Simulation summary

rhombohedral ordered In0.5Ga0.5AlO3 in R3, +3% strain along [11-20], no Poisson relaxation; PBE; mean distance to the nearest neighbour: 1.941 Å; shortest distance from Ga to its first shell of neighbours: 1.984 Å; longest distance from Ga to its first shell of neighbours: 2.127 Å
W6PtPd in P4/mmm; PET-OMat-S (machine-learned potential); lowest optical phonon at the zone centre (negative if imaginary): 98.41 cm⁻¹
Cs2NaFeF6 in Fm-3m, -4.5% biaxial strain in the (001) plane, other dimensions held; PBEsol; mean distance to the nearest neighbour: 2.174 Å; shortest distance from F to its first shell of neighbours: 1.940 Å; longest distance from F to its first shell of neighbours: 1.968 Å
ReIrCu2As6 in R-3, at 4 GPa; LDA; density of states within about 0.2 eV of the Fermi level: 0.610 states/eV per atom
monoclinic PtNi3Si4 in Pm, at 7.5 GPa; PBE; longest distance from Pt to its first shell of neighbours: 2.740 Å; change in volume: -3.995 %
cubic hafnium oxide, at 6 GPa; PBE; calculated smallest direct gap: 3.946 eV [measured: HfO2 (phase not stated) at ambient pressure: smallest direct gap = 5.9 eV]
trigonal AlBNAs in P3m1; LDA; formation energy: -0.44 eV per atom
monoclinic ordered Ge0.25Si0.75 in C2; r2SCAN (remark: doubtful); density of states within about 0.2 eV of the Fermi level: 0.055 states/eV per atom
hexagonal ZrMo2N3 in P6_322, (11-20) biaxial strain, ε∥ = +2.4%, ε⊥ = 0; LDA; density of states within about 0.4 eV of the Fermi level: 0.414 states/eV per atom; mean in-plane stress, positive in tension: 17.40 GPa
spinel CdIn2O4 in Fd-3m, -2% biaxial strain in the (110) plane; RPBE; energy relative to the unstrained cell: 7.082 meV/atom; mean in-plane stress, positive in tension: -3.784 GPa
Ta2CrN3 in P-6m2, at 4 GPa; LDA; lattice constant a: 2.844 Å; lattice constant c: 8.175 Å; density: 13.22 g/cm³; mean distance to the nearest neighbour: 2.115 Å
rhombohedral YAl3O6 in R3, uniaxial [0001] strain of -3.6%; MACE-MPA-0 (machine-learned potential); energy relative to the unstrained cell: 10.82 meV/atom; uniaxial stress, positive in tension: -9.753 GPa
trigonal PdNiGe in P3m1; PBEsol (remark: doubtful: it relaxed to a cell whose proportions differ from the given one's by over 8%); density of states within about 0.2 eV of the Fermi level: 0.564 states/eV per atom
hexagonal ordered W0.5Mo0.5N in P-6m2; PBEsol; density of states within about 0.2 eV of the Fermi level: 0.425 states/eV per atom
monoclinic RbYAl8 in C2/m; PET-OMAD-S (machine-learned potential) (remark: without LO-TO splitting); highest zone-center phonon frequency: 377 cm⁻¹
orthorhombic Na5LiS6 in Amm2, -0.75% (001) biaxial strain; PET-OMat-S (machine-learned potential); energy relative to the unstrained cell: 0.382 meV/atom; mean in-plane stress, positive in tension: -0.380 GPa
sinoite (disilicon dinitride oxide), -3% (010) biaxial strain; PBE+D3(BJ); hole mass (harmonic mean over directions): 1.646 m_e; energy relative to the unstrained cell: 19.68 meV/atom; mean in-plane stress, positive in tension: -9.144 GPa
rock-salt indium nitride in Fm-3m, +1.6% (001) biaxial strain; PBEsol; calculated band gap: 0.00 eV [measured: unstrained InN (P63mc): band gap = 0.69 eV]
trigonal Zr2CN in P-3m1; MACE-MPA-0 (machine-learned potential); volume: 12.7 Å³ per atom
tetragonal ZnIn2GeO6 in I4/m; MACE-MPA-0 (machine-learned potential) (remark: without LO-TO splitting); highest zone-center phonon frequency: 819 cm⁻¹
MgO2 in Pa-3, +0.5% biaxial strain in the (110) plane; PBE; calculated smallest direct gap: 3.755 eV [measured: MgO2 (Pa-3): optical gap = 4.41 eV (nanostructure, UV-Vis absorption)]
rhombohedral ordered AlP0.5As0.5 in R3m, (0001) biaxial strain, ε∥ = +1%, ε⊥ = 0; GW (G₀W₀@PBE); calculated band gap: 2.12 eV
tetragonal ordered ZnTe0.25Se0.5S0.25 in P-42m; Stillinger-Weber (force field); elastic constant C44: 40.62 GPa; Poisson's ratio (Hill average): 0.309; longitudinal speed of sound in a polycrystal: 4.849 km/s; transverse speed of sound in a polycrystal: 2.550 km/s; elastic Debye temperature: 296.1 K
tetragonal Ba2FeSnO6 in P4/mmm; PBEsol; largest spin moment on one atom: 2.966 μB